DFT results

MACE-MPA-0 (machine-learned potential) predicts that hexagonal In2Ni3Ag (No. 187) has a formation energy from the elements of -0.05 eV atom⁻¹.
PBE gives monoclinic IrHf2ZrSi4 (No. 6) (remark: doubtful: it includes the strain energy of another functional's geometry) a formation energy from the elements of -0.64 eV atom⁻¹.
PBE predicts that tetragonal NaKHI (No. 99) (remark: without LO-TO splitting) has a highest Γ-point phonon frequency of 756 1/cm.
PBEsol predicts that orthorhombic bismuth antimonate (No. 65) (-1.6% biaxial strain in the (001) plane) has a length of lattice vector a of 7.026 Å, a b-axis lattice constant of 7.223 Å, a c-axis lattice parameter of 3.316 Å, a density ρ of 7.790 g cm⁻³, an average nearest-neighbor distance of 2.045 Å and a shortest Bi–neighbor distance in the first coordination shell of 2.286 Å.
LDA predicts that orthorhombic HgSbNI2 (No. 38) has an effective mass of electrons of 0.74 m₀.
PET-OMAD-S (machine-learned potential) gives hexagonal Sc2YLaO6 (No. 187) (+2% uniaxial strain along [1-100]) a strain energy Es of 2.658 meV/atom and a σ (uniaxial, tension positive) of 2.971 GPa.
PBEsol predicts that orthorhombic Ti3NbO8 (No. 71) has an atomic volume of 10.7 A^3/atom.
r2SCAN gives monoclinic Zr3LaSi4 (No. 6) (-1.5% biaxial strain in the (001) plane) an atomic volume of 19.3 A^3/atom.
PBE gives orthorhombic Nb3AsP2 (No. 44) (-2% uniaxial strain along [100]) an atomic volume of 16.5 A^3/atom.
r2SCAN predicts that orthorhombic Mo5Ta3 (No. 47) (+3% biaxial strain in the (010) plane) has a length of lattice vector a of 3.304 Å, a b-axis lattice constant of 4.369 Å, a c-axis lattice parameter of 9.404 Å, a density ρ of 12.51 g cm⁻³, an average nearest-neighbor distance of 2.739 Å and a shortest Ta–neighbor distance in the first coordination shell of 2.739 Å.
PBEsol predicts that Pt2PdNiSi4 (Pm) (+2% biaxial strain in the (001) plane, other dimensions held) has an average nearest-neighbor distance of 2.390 Å, a shortest Si–neighbor distance in the first coordination shell of 2.358 Å and a maximum first-shell Si–neighbour separation r_max of 2.777 Å.
PBE gives monoclinic Ta2LuYO8 (No. 3) (-3% uniaxial strain along [100]) an atomic volume of 12.7 A^3/atom.
PBE+U gives rhombohedral NiCoO3 (No. 148) a largest atomic spin magnetic moment of 1.670 μ_B.
r2SCAN gives orthorhombic GaNi2Sb (No. 31) a DOS near EF (about ±0.2 eV) of 0.290 states/eV per atom.
PBEsol predicts that rhombohedral CoRuSi4 (No. 166) (at 5 GPa) has a (V − V0)/V0 of -2.498 %.
r2SCAN gives tetragonal HfFe2BaO6 (No. 123) (remark: doubtful: it includes the strain energy of another functional's geometry) a formation energy from the elements of -2.16 eV atom⁻¹.
revPBE predicts that a 2D sheet of lead chloride has a valence band maximum below the vacuum level of 7.23 eV.
MACE-MPA-0 (machine-learned potential) predicts that orthorhombic NbRuO4 (No. 65) (remark: without LO-TO splitting) has a highest Γ-point phonon frequency of 609 1/cm.
PET-OMat-S (machine-learned potential) predicts that orthorhombic Ga8P3As5 (No. 38) has a formation energy from the elements of -0.36 eV atom⁻¹.
PBEsol predicts that α-lanthanum dicarbide (+1.6% uniaxial strain along [001], other dimensions held) has a DOS near EF (about ±0.2 eV) of 0.343 states/eV per atom, an average band velocity magnitude at EF of 7.305 10⁵ m/s, a strain energy Es of 4.105 meV/atom and a σ (uniaxial, tension positive) of 5.394 GPa.
PBE+D3(BJ) gives gamma-gallium selenide a G_VRH of 19.46 GPa, a Young's modulus E in the Hill approximation of 48.26 GPa, a second-order elastic constant C11 of 93.73 GPa, a second-order elastic constant C12 of 23.71 GPa and a second-order elastic constant C13 of 11.06 GPa.
SevenNet-0 (machine-learned potential) predicts that Fe3Co2Ni7 (P-4m2) has a bulk modulus B of 163 GPa.
PBEsol predicts that Tl5AuBi6 (I4/mmm) has an atomic volume of 28.5 A^3/atom.
r2SCAN predicts that hexagonal-diamond germanium (No. 194) (remark: without LO-TO splitting) has a highest Γ-point phonon frequency of 300 1/cm. In experiments on it, the highest zone-centre phonon is 299 cm⁻¹ (4-layer polytype, powder, Raman).
PET-OMAD-S+D3(BJ) (machine-learned potential) gives monoclinic PtZrSe4 (No. 10) an atomic volume of 20.6 A^3/atom.
PET-OMat-S (machine-learned potential) predicts that Ir2PtNi (Pmmm) has a bulk modulus B of 278 GPa.
HSE06@PBE gives monoclinic SbS2 (No. 15) a calculated E_gap of 0.93 eV.
r2SCAN+rVV10 predicts that trigonal VHfGeO6 (No. 156) (at 10 GPa) has a DOS near EF (about ±0.2 eV) of 0.524 states/eV per atom, an electron spin polarization in an energy window around EF of 100 % and a largest atomic spin magnetic moment of 1.064 μ_B.
PBE predicts that Ir2NiCu (I4/mmm) (on the lattice of Co2NiCu) has a direction-averaged resistivity scaling figure of merit (ρ0λ) of 5.104 10⁻¹⁶ Ω m², a ρλ figure of merit for basal-plane transport of 4.487 10⁻¹⁶ Ω m² and a ρ0 × λ (∥ c) of 7.045 10⁻¹⁶ Ω m².
LDA predicts that monoclinic NbTaZrN3 (No. 15) has an atomic volume of 10.8 A^3/atom.
HSE06@PBE gives monoclinic NbTa3O10 (No. 6) (at 20 GPa) a calculated Eg^dir of 4.615 eV.
PBEsol gives tetragonal Cd7S5Se2 (No. 119) (+3.38% shear strain between [001] and [110]) an average nearest-neighbor distance of 2.543 Å, a shortest S–neighbor distance in the first coordination shell of 2.529 Å and a maximum first-shell S–neighbour separation r_max of 2.536 Å.